Computed values

Ge5Si2C (Cmm2) by optB88-vdW => lowest optical phonon frequency at Γ (imaginary shown as negative) 87.24 1/cm
LiZnCl3 (Cmc21) by PET-MAD-S 1.6+D3(BJ) (machine-learned potential) => lowest optical phonon frequency at Γ (imaginary shown as negative) 38.37 1/cm
potassium lutetium sulfide (KLuS<sub>2</sub>) (#166), on the lattice of KInS2 by PET-OMAD-S (machine-learned potential) => lowest optical phonon frequency at Γ (imaginary shown as negative) 97.24 1/cm
inverse perovskite Sr<sub>3</sub>PbO, +2% biaxial strain in the (110) plane, other dimensions held by r2SCAN => lowest optical phonon frequency at Γ (imaginary shown as negative) 56.98 1/cm
monoclinic magnesium tungstate by PBEsol => lowest optical phonon frequency at Γ (imaginary shown as negative) 97.06 1/cm, average high-frequency dielectric constant 4.416, orientationally averaged refractive index in the long-wavelength limit 2.101; vs experiment: refractive index 2.167 (at 1064 nm, greatest principal value, prisms)
GaB<sub>2</sub>P<sub>3</sub> (#156), +1.6% biaxial strain in the (0001) plane by PBEsol => lowest optical phonon frequency at Γ (imaginary shown as negative) 102.7 1/cm, Tr(κ<sub>L</sub>)/3 at 300 K 62.32 W/(m K), lattice thermal conductivity perpendicular to the c axis at 300 K 72.06 W/(m K), lattice thermal conductivity in the c direction at 300 K 42.85 W/(m K), average lattice thermal conductivity of the isotopically pure crystal at 300 K 66.67 W/(m K)
ordered In<sub>0.25</sub>Ga<sub>0.25</sub>Al<sub>0.5</sub>Sb (#82) by r2SCAN => lowest optical phonon frequency at Γ (imaginary shown as negative) 56.68 1/cm
V2Mn3Al (Cmmm), +1.6% uniaxial strain along [100] by PET-OMat-S (machine-learned potential) => lowest optical phonon frequency at Γ (imaginary shown as negative) 172.6 1/cm
NiY<sub>2</sub>GeO<sub>6</sub> (#148) by PBEsol => lowest optical phonon frequency at Γ (imaginary shown as negative) 41.89 1/cm
ordered Cd<sub>0.25</sub>Zn<sub>0.75</sub>S<sub>0.75</sub>Se<sub>0.25</sub> (#160) by r2SCAN => lowest optical phonon frequency at Γ (imaginary shown as negative) 41.61 1/cm
ordered Hg<sub>0.2</sub>Cd<sub>0.8</sub>Se<sub>0.2</sub>Te<sub>0.8</sub> (#160), -0.75% biaxial strain in the (0001) plane by Stillinger-Weber (force field) => lowest optical phonon frequency at Γ (imaginary shown as negative) 28.27 1/cm
HgGa<sub>2</sub>SnAs<sub>4</sub> (#121) by PBEsol => lowest optical phonon frequency at Γ (imaginary shown as negative) 41.37 1/cm, Tr(κ<sub>L</sub>)/3 at 300 K 4.825 W/(m K), lattice thermal conductivity in the c direction at 300 K 4.186 W/(m K), average lattice thermal conductivity of the isotopically pure crystal at 300 K 4.871 W/(m K)